Crystal	Space group	System	Theory	Remark	Volume [Å³ per atom]	observed
Li4CaN2	I41/amd	+2.4% biaxial strain in the (001) plane	PBE+D3(BJ)	-	13.1	-
orthorhombic CSi2	Imma, No. 74	-	GFN1-xTB (tight binding)	doubtful: it relaxed to a cell whose proportions differ from the given one's by over 8%	13.5	-
defect chalcopyrite CdIn2Se4	I-4, No. 82	-	MACE-MPA-0 (machine-learned potential)	-	30.6	-
monoclinic Ga6P5As	Cm, No. 8	-	PET-OMAD-S (machine-learned potential)	-	20.5	-
rhombohedral Li2Ag	R3m, No. 160	-	PET-OMAD-S (machine-learned potential)	-	16.8	-
tetragonal ordered PbSe0.5Te0.5	P4mm, No. 99	+1% uniaxial strain parallel to [001]	DFT-PBEsol	-	31.5	-
β-Mg3As2	P-3m1, No. 164	-	PBEsol+SOC	-	21.0	Mg3As2 (Pn-3m): volume = 22.70 Å³/atom (diffraction)
hexagonal Ni3Al	P-6m2, No. 187	-	DFT-PBEsol	-	11.2	-
Ge3Si3N8	P-6	-1.5% biaxial strain in the (0001) plane	DFT-PBEsol	-	11.1	-
orthorhombic ordered K0.5Li0.5TaO3	Pmm2, No. 25	-	DFT-PBEsol	-	12.5	-
rhombohedral YGaO3	R-3c, No. 167	-	DFT-PBE	-	11.4	-
monoclinic In2GaN3	Cm, No. 8	(010) in-plane biaxial strain of -1%	DFT-PBEsol	-	13.9	-
hexagonal Sc2CuSnN4	P-6m2, No. 187	-	PET-OMAD-S (machine-learned potential)	-	13.1	-
monoclinic Sc3AlO6	Pm, No. 6	-	SevenNet-l3i5 (machine-learned potential)	-	11.8	-
NbW2VSi5	Cm	-	PET-OMat-S (machine-learned potential)	-	14.2	-
monoclinic TaVS5	Pm, No. 6	1.5 GPa	DFT-PBEsol	-	19.4	-
trigonal Ce2ZrSe6	P-3m1, No. 164	-	DFT-PBEsol	-	24.8	-
spinel Sn3N4	-	3 GPa	PET-MAD-S 1.6+D3(BJ) (machine-learned potential)	-	12.9	-
rhombohedral InGaO3	R3c, No. 161	-	MACE-MPA-0 (machine-learned potential)	-	11.4	InGaO3 (P63/mmc): volume = 11.42 Å³/atom (diffraction)
tetragonal Cs3VO4	I-42m, No. 121	-	DFT-PBEsol	-	24.8	-
cubic AgSe3	Im-3m, No. 229	-	DFT-PBE	-	21.6	-
tetragonal Mo5RuAl2	P-4m2, No. 115	(110) in-plane biaxial strain of -1.6%	SevenNet-0 (machine-learned potential)	-	15.1	-
tetragonal SnCu	P4/nmm, No. 129	-	DFT-PBEsol	-	18.4	SnCu (P63/mmc): volume = 19.33 Å³/atom (diffraction)
wurtzite GaAs	P63mc, No. 186	+1.5% uniaxial strain parallel to [0001]	bond-order (force field)	-	22.9	unstrained GaAs (F-43m): volume = 22.59 Å³/atom (diffraction)
tetragonal ScNbO4	P-4m2, No. 115	-	MS2	-	10.7	-
rhombohedral Y2SnTiO6	R32, No. 155	-	MACE-MPA-0+D3(BJ) (machine-learned potential)	-	14.5	-
tetragonal RuIrGe	P4/nmm, No. 129	-	DFT-PBEsol	-	14.7	-
cubic SrTiO3	-	-	SCAN	-	11.9	volume = 11.85 Å³/atom (diffraction)
monoclinic ordered In0.5GaAl0.5O3	Cm, No. 8	-	DFT-PBE	-	11.6	-
orthorhombic In3GaNSb3	Amm2, No. 38	-	DFT-PBEsol	-	27.5	-
hexagonal ordered InGa0.5Al0.5O3	P-6m2, No. 187	-1.6% uniaxial strain parallel to [0001]	MACE-MPA-0+D3(BJ) (machine-learned potential)	-	11.4	-
Mg3Zn5Te8	Pmm2	Pmm2 order with 54% unlike pairs	DFT-PBEsol	-	29.9	-